{"formula": "ZrSe3 (zirconium triselenide)", "sg": "P2_1/m, #11", "xc": "DD-RSH-CAM", "calculated largest spacing between adjacent energy levels near the Fermi level [eV]": 1.254, "calculated energy separation between the highest filled and lowest empty states [eV]": 1.254, "measured": "optical gap 1.2 eV (ZrSe3 type, optical absorption)"}
{"formula": "MgB2 (magnesium diboride)", "case": "(10-11) film, about 11 Å thick, with Sc for the outermost Mg", "xc": "MS1", "density of states N(E) averaged over approximately EF ± 0.2 eV [states/eV per atom]": 0.195}
{"formula": "BiSbTe2Se", "case": "neutral point defect Se_Te (site 1 of 4) in a sheet, 20-atom cell, from the pure elements", "xc": "PBEsol+D3(BJ)", "remark": "doubtful: it includes the strain energy of another functional's geometry", "defect formation energy [eV]": -0.09}
{"formula": "Sr3MgIn(001) slab", "sg": "Cmcm, #63", "case": "11.5 Å film", "xc": "HISS", "work function Φ [eV]": 2.85}
{"formula": "Sn4SbP2", "sg": "R-3m", "case": "(10-11) surface, 3.5 Å film", "xc": "HSE", "calculated VBM–CBM gap [eV]": 0.00}
{"formula": "Mg2CdHgSe4", "sg": "P3m1, #156", "xc": "GGA-PBEsol", "formation energy per atom [eV per atom]": -0.80}
{"formula": "wolframite-type magnesium molybdate", "sg": "P2/c, #13", "xc": "GGA-PBEsol", "formation energy per atom [eV per atom]": -2.34, "measured": "MgMoO4 (C2/m): formation enthalpy -329.9 kcal/mol (298 K)"}
{"formula": "Al3PAs2", "sg": "Imm2, #44", "xc": "GGA-PBEsol", "lowest zone-center optical phonon frequency (negative if imaginary) [cm^-1]": 91.85}
{"formula": "Au2AgInSb", "sg": "P3m1", "case": "(11-20) surface, 6.4 Å film", "xc": "MACE-MPA-0 (machine-learned potential)", "γ_surf [J/m2]": 0.47}
{"formula": "Zr2NiGe2", "sg": "C2/m", "case": "Cu substituting for Ni, 1 in 6", "xc": "OFR2", "remark": "doubtful: it includes the strain energy of another functional's geometry", "substitutional energy [eV]": 0.69}
{"formula": "CaZn2AlSn", "sg": "F222, #22", "xc": "HSE", "volume [Å^3/atom]": 21.3}
{"formula": "RuRh2Pd", "sg": "P4/mmm", "xc": "GGA-PBEsol", "volume [Å^3/atom]": 13.7}
{"formula": "EuHgSnS4", "sg": "Ama2, #40", "case": "point defect Al_Hg, 1 in 4", "xc": "HSE", "density of states N(E) averaged over approximately EF ± 0.4 eV [states/eV per atom]": 0.026, "spin polarization near EF [%]": 5.14, "net magnetic moment of the simulation cell (spin only) [μ_B]": 27, "max. atomic spin moment ms [μ_B]": 6.955}
{"formula": "SnO2 (tin(IV) oxide)", "sg": "Pnma, #62", "case": "(001) facet, 16.9 Å film", "xc": "vdW-DF2", "VBM depth below vacuum [eV]": 8.24, "measured": "SnO2 (rutile, P42/mnm): ionisation energy 8.5 eV"}
{"formula": "Mg2PN3", "sg": "Cmc2_1, #36", "case": "point defect Ir_Mg, 1 in 12", "xc": "r²SCAN", "net magnetic moment of the simulation cell (spin only) [μ_B]": 1, "max. atomic spin moment ms [μ_B]": 0.510}
{"formula": "Zr3PtPd2Al3", "sg": "P-62m, #189", "xc": "PBEsol+DMFT", "long-time d-shell moment in the paramagnet (maximum over sites) [μ_B]": 0.012, "largest unscreened (instantaneous) d-shell local moment [μ_B]": 0.820, "effective mass enhancement": 1.004}
{"formula": "SrPS4(110) slab", "sg": "P-1, #2", "case": "10.8 Å film", "xc": "HSE", "electron affinity (EA) [eV]": 3.25}
{"formula": "Mg3ZrIr4", "sg": "P4/mmm", "xc": "GAM", "density of states N(E) averaged over approximately EF ± 0.4 eV [states/eV per atom]": 0.422}
{"formula": "Bi2OS2", "sg": "Cmc2_1, #36", "case": "point defect Pb_Bi (3-fold site), 1 in 12", "xc": "HSE", "calculated largest spacing between adjacent energy levels near the Fermi level [eV]": 1.944, "calculated energy separation between the highest filled and lowest empty states [eV]": 0.000, "measured": "Bi2OS2 (P4/nmm): optical gap 0.99 eV (from a Tauc plot that assumes a direct transition, at an unstated temperature, by diffuse reflectance, on a powder)"}
{"formula": "ScFeIrRh", "sg": "F-43m, #216", "case": "neutral point defect V_Ir, 32-atom cell", "xc": "GGA-PBEsol", "density of states N(E) averaged over approximately EF ± 0.4 eV [states/eV per atom]": 0.803, "spin polarization near EF [%]": -52.54, "net magnetic moment of the simulation cell (spin only) [μ_B]": 33.43, "max. atomic spin moment ms [μ_B]": 3.186}
{"formula": "CuGe2P3", "sg": "Imm2, #44", "xc": "BEEF-vdW", "density of states N(E) averaged over approximately EF ± 0.4 eV [states/eV per atom]": 0.092}
{"formula": "Hf2RuPdBi2(010) slab", "sg": "I-42d, #122", "case": "6.8 Å film", "xc": "HISS+SOC", "remark": "doubtful: it includes the strain energy of another functional's geometry", "γ_surf [J/m2]": 1.47}
{"formula": "Ba3Sc2NbO9", "sg": "P-3m1, #164", "case": "neutral point defect Nb_Sc, 30-atom cell", "xc": "GGA-PBEsol", "mean outward relaxation of the nearest neighbours around the defect [angstrom]": -0.087, "maximum change in position of a host atom [angstrom]": 0.097}
{"formula": "Rb2PdH4", "sg": "P42/mnm", "xc": "r²SCAN", "remark": "doubtful", "hole effective mass (harmonic mean over directions) [m_0]": 9.014}